ReSi (P213) | DFT (PBEsol) | atomic volume 13.5 Å³ per atom; vs measured: volume = 13.61 Å³/atom (diffraction)
Sn, (001)-oriented film, slab thickness of about 9 Å | DFT (PBEsol) | electronic density of states near the Fermi level (within about 0.2 eV) 0.548 states/eV per atom
Be (P63/mmc) | r2SCAN meta-GGA | electronic density of states near the Fermi level (within about 0.2 eV) 0.064 states/eV per atom
Bi<sub>2</sub>Sb<sub>2</sub>SeTe<sub>5</sub> (C2/m, #12), 2D form, 2 monolayers | SevenNet-0+D3(BJ) (machine-learned potential) | energy of cleavage 0.40 J/m²